First-principles data

tetragonal tungsten trioxide [No. 129], +0.8% biaxial strain in the (001) plane | DFT (LDA) | volume 13.8 Å³ per atom; vs measured: unstrained WO3 (P4/nmm): volume 13.83 Å³/atom (diffraction)
TiTaAlC [No. 164], P-3m1 order with 17% unlike pairs | MACE-MPA-0 (machine-learned potential) | volume 14.1 Å³ per atom